Na3InF6 (P21/c); HSE06; theoretical VBM–CBM gap: 7.63 eV
Ta6Ba3Si4O26 (P-62m); HSE06; theoretical VBM–CBM gap: 4.65 eV
CuAu-ordered Ga2AsP; HSE06; theoretical VBM–CBM gap: 1.87 eV [lab value: Ga2AsP (alloy, F-43m): band gap = 2.0 eV (300 K)]
PrNaSe2 (R-3m); HSE06 (remark: 4f levels left out); theoretical VBM–CBM gap: 2.48 eV
HgCu2SiSe3S (Cm); HSE06; theoretical VBM–CBM gap: 1.08 eV
BeGeP2 (I-42d); DD-RSH-CAM with spin-orbit coupling; theoretical VBM–CBM gap: 1.65 eV
Cu2PbO2 (C2/c); HSE06; theoretical VBM–CBM gap: 1.49 eV [lab value: band gap = 1.7 eV (powder, optical measurement)]
Sn8Pb7NaTe16 (Cm), spin-restricted; HSEsol; theoretical VBM–CBM gap: 0.00 eV
Ni3Co4 (R-3m); r2SCAN; theoretical VBM–CBM gap: 0.00 eV
Zn8TiSi7Sb16 (I-4); HSEsol; theoretical VBM–CBM gap: 0.99 eV
Zr2CoCuSn2 (P-4m2); PBEsol; theoretical VBM–CBM gap: 0.12 eV
CuLaS2 (P21/c); HSE06; theoretical VBM–CBM gap: 2.19 eV
ZnCd2Se2S (Cmc21); HSE06+D3; theoretical VBM–CBM gap: 2.09 eV
Zn5Ca2Ge (Cmcm); r2SCAN+rVV10; theoretical VBM–CBM gap: 0.00 eV
CdCa3O4 (Cmmm); r2SCAN; theoretical VBM–CBM gap: 3.29 eV
In2Mg2Te5 (P-3m1); HSE06; theoretical VBM–CBM gap: 1.14 eV